r²SCAN run on Gd3AuO6 in P-1, No. 2 finished: atomic volume = 14.1 A^3/atom [experiment: volume = 14.15 Å³/atom (diffraction)]
r²SCAN+rVV10 run on Ta2ReSeS5 in Cm, No. 8 finished: atomic volume = 19.1 A^3/atom
r²SCAN run on CaFe2B6 in Immm, No. 71 finished: atomic volume = 8.9 A^3/atom
r²SCANh run on LiLa3SnS7 in P63, No. 173 finished: atomic volume = 23.4 A^3/atom